compound & symmetry & case & theory & remark & result & measured \\
\hline
PAsO$_{4}$ & Pnma & (100) in-plane biaxial strain of -3% & rev-vdW-DF2 & - & volume 12.2 Å³/atom & unstrained PAsO4 (Pnma): volume 12.71 Å³/atom (diffraction) \\
Ni$_{6}$PtMn & P4/mmm & - & optB88-vdW & - & density of states within about 0.2 eV of the Fermi level 1.566 states/eV per atom; spin polarisation near the Fermi level -35.78 %; largest spin moment on one atom 3.211 μB & - \\
ScTaO4 & P-4m2 & - & PET-OMat-S (machine-learned potential) & without LO-TO splitting & highest zone-center phonon frequency 661 cm-1 & - \\
Zn$_{2}$CdMgTe$_{4}$ & Pm & - & HSE06@PBE & - & calculated band gap 1.92 eV & - \\